DFT results

At the r2SCAN level, Mn8Si in No. 42 shows an energy of the cheapest swap of two unlike atoms of 0.26 eV. At the r2SCAN level, VCr2Te4 in No. 12 shows a bulk modulus of 52 GPa. According to r2SCAN+rVV10, magnesium hydrogen selenite in No. 14 has a shear modulus of 28 GPa and a Young's modulus of 70 GPa. According to r2SCAN, the (42-1) surface of KBaGdMo3O12 in C2 has a surface energy of 0.55 J/m2. According to r2SCAN, Dy2HfO5 in C2/c (remark: 4f moments left out) has a net magnetic moment of 0.00 μB/atom. According to r2SCAN+rVV10, germanium diselenide(111) surface in No. 43 has a surface energy of 0.24 J/m2. At the r2SCANh level, Ag8Cd4FeSn3Se12S4 in Cm shows a largest atomic moment of 3.63 μB and a magnetisation of 0.06 T. At the r2SCAN+rVV10 level, BeZn2Te3 in No. 9 shows a net magnetic moment of 0.00 μB/atom. At the r2SCAN+U level, GaFeMgO4 in No. 74 shows a bulk modulus of 179 GPa. According to r2SCAN, the (10-12) surface of ZnZr4N3 in P63/mmc has a surface energy of 1.97 J/m2. According to r2SCAN+rVV10, Zn2SrTe3 in No. 9 has a density of 5.25 g/cm³, an energy above competing phases of 143 meV/atom and a cohesive energy of 3.03 eV/atom. According to r2SCAN+rVV10, neutral V_{Sr} in ZnPd3Sr4 in No. 25 (Sr-rich conditions) has a formation energy of 1.92 eV. According to r2SCANh, Mo8Zr3SiO32 in No. 1 (spin-restricted) has a density of 4.68 g/cm³. According to r2SCAN, PbZn8Ge3Si4P16(100) surface in No. 82 has a surface energy of 0.85 J/m2. When Fe2Ta (P63/mmc) is measured, the Young's modulus is 282 GPa (nanoindentation). According to r2SCAN, hexagonal Laves phase Fe2Ta has a shear modulus of 103 GPa and a Young's modulus of 264 GPa. According to r2SCAN+rVV10, Sn3CuGe8Te12 in No. 8 has a formation energy of -0.07 eV/atom. At the r2SCAN level, Sn7Be8TiAs16(114) surface in No. 82 shows a surface energy of 0.88 J/m2. At the r2SCAN+rVV10 level, palmierite-type Ba3Nb2O8 in R-3m shows a formation energy of -3.21 eV/atom. According to B3LYP, W8PdBa7O32 in No. 1 has a formation energy of -2.74 eV/atom. According to r2SCAN, Ta2Hf3Ge3 in No. 193 has a formation energy of -0.66 eV/atom. According to r2SCAN, arsenic dissolved at low concentration in Zr6CN in No. 163 has a heat of solution of As of -1.96 eV, a heat of solution of As at saturation of 1.38 eV and a change of volume by one atom of As of 16.0 Å³. According to r2SCAN+rVV10, LaCuTeSe in P21/c has a formation energy of -1.42 eV/atom. According to r2SCAN, ZrY3O in No. 221 has a formation energy of -1.16 eV/atom. At the r2SCAN level, Rh3SmSi2(30-31) surface in No. 191 shows a surface energy of 1.89 J/m2. According to r2SCAN, cubic germanium telluride(100) surface has a surface energy of 0.20 J/m2. At the r2SCAN level, La2Zr2O7 in Fd-3m (face: (1 1 1)) (remark: with most of the surface rearranged) shows a mean surface energy of the equilibrium shape of 1.24 J/m², a share of the equilibrium shape on its main form of face of 100 %, a flatness of the equilibrium shape of 1, an elongation of the equilibrium shape of 1, a sphericity of the equilibrium shape of 0.93 and a formation energy of a 5 nm particle of -3.657 eV per atom. At the r2SCAN level, Pt2Ac5O12 in No. 12 shows a density of 8.93 g/cm³, an energy above competing phases of -10 meV/atom, a cohesive energy of 5.98 eV/atom and a states at Fermi level of 0.31 per eV per atom. According to a hydrogen-like model (on r2SCAN's band mass), H_{i} in ordered Sn0.5Ge0.5O2 in No. 65 (remark: a hydrogen-like estimate) has a defect's donor level, below the conduction-band bottom of 0.02 eV and a defect's deepest level, from the nearer band edge of 0.02 eV. At the RPBE level, Ga2PdY(010) surface in No. 63 shows an adsorption energy of H by RPBE of 0.01 eV, an adsorption energy of S by RPBE of -1.875 eV and an adsorption energy of H less that of S by RPBE of 1.89 eV. At the r2SCAN level, ordered Mg0.75Zn0.25Te(221) surface in No. 215 shows a surface energy of 0.51 J/m2. At the r2SCAN level, Cd3TeS2(110) surface in No. 36 shows an ionization energy of 6.08 eV. According to r2SCAN, ZrHf2O(021) surface in No. 9 has an adsorption energy of whole N2 in r2SCAN of -4.07 eV.